Crystal	Symmetry	Case	Method	Remark	Result	expt.
MgTlBi	F-43m	-	WC	-	electron effective mass m* 0.17 mₑ	-
CuMoO4-III	P-1	-3% biaxial strain in the (010) plane	HSE12	not the ground state	theoretical band gap 3.56 eV	-
Al5C3N	P63mc, #186	ε_biax = -1.5% in the (10-10) plane	evGW0@r2SCAN	-	theoretical band gap 1.50 eV	unstrained Al5C3N (alloy, P63/mmc): band gap = 2.2 eV
BiBa2	I4/mmm, #139	-	PET-MAD-S 1.6 (machine-learned potential)	-	E_form -1.03 eV per atom	-